Computed values

compound, symmetry, method, remark, result, experiment
TiV₂O₇, "P2₁/m, no. 11", r2SCAN+U, -, calculated minimum direct energy gap 2.02 eV, -
LaRh₂B₃, "P6/mmm, no. 191", r²SCAN, -, volumetric mass density 7.99 g/cc; energy relative to competing phases 705 meV/atom; atomisation energy per atom 5.58 eV per atom; total density of states (TDOS) at E_F 0.65 per eV per atom, -
Sc₂O₃, "Fddd, no. 70", PBE, -, average volume per atom 13 A^3/atom, Sc2O3 (Ia-3): volume 11.92 Å³/atom (diffraction)
CsP₂N₃F₂, "P31m, no. 157", r2SCAN+rVV10, -, average volume per atom 15 A^3/atom, -
La₂Mg₃N₄, "P-3m1, no. 164", r²SCAN, -, average volume per atom 16 A^3/atom, -
Li₄Fe₃O₇, "C2, no. 5", r2SCAN+U, -, net magnetization 0.0 μB per atom, -
Cs₂SnF₆, "P-3m1, no. 164", HSE06, -, calculated VBM–CBM gap 8.0 eV, -
NaLiBe2N2, P-1, r2SCAN+rVV10, -, net magnetization 0.0 μB per atom, -
NdMgAg₂, "Fm-3m, no. 225", PBE, -, volumetric mass density 6.95 g/cc; energy relative to competing phases 0 meV/atom; total density of states (TDOS) at E_F 1.06 per eV per atom, -
Th₂Rh₉B₆, "P6/mmm, no. 191", r²SCAN, -, volumetric mass density 10.31 g/cc; energy relative to competing phases -1 meV/atom; atomisation energy per atom 6.48 eV per atom; total density of states (TDOS) at E_F 0.23 per eV per atom, -
NaMnTe2, P3121, r²SCAN, -, maximum local magnetic moment 4.18 μB; saturation magnetization 0.42 T; magnitude of the spin polarisation P at the Fermi energy 100 %; energetic preference for ferromagnetism over the lowest-lying alternative ordering 50 meV per magnetic atom, -
NaMn₂AlO₆, "C2/m, no. 12", r2SCAN+rVV10, -, E_f -2.4 eV per atom, -
Cs₂TlSbCl₆, "Fm-3m, no. 225", r²SCAN, -, E_f -1.6 eV per atom, -
NaCuV₂O₆, "I222, no. 23", r²SCAN, -, volumetric mass density 4.75 g/cc; energy relative to competing phases 61 meV/atom; atomisation energy per atom 5.29 eV per atom; total density of states (TDOS) at E_F 0.16 per eV per atom, -
La₂Pt₅Si₃, "Ibam, no. 72", r²SCAN, -, calculated VBM–CBM gap 0.0 eV, -
CrAg6Ge6, P-3m1, PBE, -, net magnetization 0.0 μB per atom, -
Ba₂MnReO₆, "R-3m, no. 166", r2SCAN+U, the magnetic order is undecided, net magnetization 0.2 μB per atom, Ba2MnReO6 (Fm-3m): saturation moment per atom 0.391 μB
V₃Ni₂Si, "Fd-3m, no. 227", r2SCAN+rVV10, -, average volume per atom 12 A^3/atom, -
HfTaWB₆, "P-6m2, no. 187", r²SCAN, -, average volume per atom 9 A^3/atom, -
PbSb2O6-type SrSb2O6, P-31m, r²SCAN, -, net magnetization 0.0 μB per atom, -
NbIrGa, F-43m, r²SCAN, -, volumetric mass density 10.87 g/cc; energy relative to competing phases 48 meV/atom; atomisation energy per atom 5.98 eV per atom; total density of states (TDOS) at E_F 1.46 per eV per atom, -
AgTiCl6, P21, r2SCAN+U, -, net magnetization 0.0 μB per atom, -
Li₃YMo₂O₆, "C2/m, no. 12", r2SCAN+U, -, volumetric mass density 5.04 g/cc; energy relative to competing phases 39 meV/atom, -
chalcopyrite CuAlS2, I-42d, PBE, -, E_f -0.8 eV per atom, -